Computed values

GaCuN₂Se₆ (space group No. 163) was studied in r2SCAN+D3(BJ), where its E_f equals 0.3 eV atom⁻¹.

Within SOGGA11, Ni₂Ce₃B₂N₃ (space group No. 139) (ε_biax = +0.5% in the (001) plane) is found to have a mean density of states in a window of roughly ±0.2 eV centred on EF of 1.109 states/eV per atom.

Within rVV10, OsO₂F₄ (space group No. 169) (ε_biax = +0.5% in the (0001) plane) is found to have an average electron effective mass of 3.50 m₀.

C5P4 (space group R3c) was studied in HSE06+D3(BJ), where its calculated minimum vertical band gap equals 3.526 eV and its directionally averaged hole effective mass (harmonic mean) equals 1.237 m₀.

Within HLE17, ReKF₆ (space group No. 225) (+3% uniaxial deformation along [110]) (remark: doubtful: the average over energy may be far from the value at the Fermi level itself, and can even change the other way) is found to have a mean density of states in a window of roughly ±0.2 eV centred on EF of 1.035 states/eV per atom.

Fe₄WTa₅ (space group No. 123) (at 3 GPa) was studied in PET-OMat-S (machine-learned potential), where its mean atomic volume equals 15 Å³ per atom.

Within MACE-MPA-0 (machine-learned potential), Ga₂BN₃ (space group No. 44) (at 10 GPa) (remark: without LO-TO splitting) is found to have an ω_max(Γ) of 896 1/cm.

TaSi3CGe3 (space group P3m1) was studied in GFN1-xTB (tight binding), where its lowest zone-centre optic mode frequency (negative when imaginary) equals 42.19 1/cm.

Within r2SCAN meta-GGA, Zn₃Hg₄MgSe₈ (space group No. 156) is found to have an average electron effective mass of 0.04 m₀.

Within r2SCAN meta-GGA, MoTa₄Zr (space group No. 38) (ε_biax = -3% in the (010) plane) is found to have a calculated bandgap of 0.0 eV.

Within HSE06 hybrid DFT, Ag₂Nb₃ (space group No. 194) is found to have a lowest zone-centre optic mode frequency (negative when imaginary) of -30.87 1/cm.

Within r2SCAN meta-GGA, Y2WMoGe2C (space group Cm) is found to have a mean atomic volume of 18 Å³ per atom.

CdCs₂AsH (space group No. 11) was studied in r2SCAN meta-GGA, where its E_f equals -0.4 eV atom⁻¹.

Within GAM, C10H2F4O2Te (space group P-1) is found to have an average electron effective mass of 1.17 m₀.

Within DFT (PBEsol), SnGaPu (space group No. 191) is found to have an E_f of -0.3 eV atom⁻¹.

Within DFT (PBEsol), zinc telluride (space group No. 194) is found to have a mean atomic volume of 23 Å³ per atom. When ZnTe (F-43m) is measured, the volume is 28.22 Å³/atom (diffraction).

Within MACE-MPA-0 (machine-learned potential), Ag₂Pd₅As (space group No. 139) (ε_biax = -2.25% in the (110) plane) (remark: doubtful: it relaxed to a cell whose proportions differ from the given one's by over 8%) is found to have an energy difference ΔE with respect to the unstrained lattice of 5.510 meV/atom and an average in-plane stress (tensile positive) of -2.209 GPa.

Within HSE06 hybrid DFT, ZrRb₂I₃Br₃ (space group No. 166) (at 3 GPa) is found to have a ΔV/V0 of -17.20 %.

Within r2SCAN+SOC, Np₂Te₅ (space group No. 137) is found to have a mean density of states in a window of roughly ±0.4 eV centred on EF of 0.757 states/eV per atom, a largest local spin magnetic moment μ_spin of 3.368 μ_B and a largest single-atom μ_orb (magnitude) of 1.485 μ_B.

Within PET-OMat-S (machine-learned potential), Ge₅Si₅C₂ (space group No. 8) (+1.6% uniaxial deformation along [010]) is found to have a mean atomic volume of 18 Å³ per atom.

TiZrHf₂O₈ (space group No. 111) (ε_biax = +0.5% in the (001) plane) was studied in r2SCAN meta-GGA, where its calculated bandgap equals 3.8 eV.

NbLu₃O₇ (space group No. 62) was studied in MACE-MPA-0+D3(BJ) (machine-learned potential), where its incompressibility equals 148 GPa.

Sr2ZrTiN4 (space group P4mm) was studied in PET-MAD-S 1.6 (machine-learned potential), where its mean atomic volume equals 16 Å³ per atom.

Ta₄Zr₂TiHfGe₄ (space group No. 99) (+2% uniaxial deformation along [100]) was studied in OFR2, where its mean density of states in a window of roughly ±0.4 eV centred on EF equals 0.534 states/eV per atom.

Al₄Cu₅ (space group No. 139) was studied in r2SCAN meta-GGA, where its E_f equals -0.2 eV atom⁻¹.

Within DFT (PBEsol), UPt2Ge2 (space group I4/mmm) is found to have a magnetic moment per atom of 0.0 μ_B/atom.

Within DFT (PBEsol), TiRaF₆ (space group No. 166) is found to have a mean atomic volume of 15 Å³ per atom.

Ga₂Gd (space group No. 191) (+1% uniaxial deformation along [11̄00]) was studied in PET-OMat-S (machine-learned potential), where its energy difference ΔE with respect to the unstrained lattice equals 0.913 meV/atom and its tension-positive uniaxial stress equals 1.376 GPa.

Within DFT (PBEsol), FeTaN₄ (space group No. 18) (at the lattice parameters of FeRuN₄) (remark: doubtful: this method may have relaxed the cell to another structure than the given one) is found to have a mean density of states in a window of roughly ±0.4 eV centred on EF of 0.621 states/eV per atom.

Within PBEsol+DMFT, Ni₃Co₅ (space group No. 119) is found to have a calculated bandgap of 0.0 eV.

tetragonal beta-bismuth oxide was studied in MS2, where its mean atomic volume equals 17 Å³ per atom. When it is measured, the volume is 16.91 Å³/atom (diffraction).

FeCo2B (space group Pnma) (+1.2% biaxial strain in the (010) plane) was studied in DFT (PBEsol), where its magnetic moment per atom equals 1.1 μ_B/atom.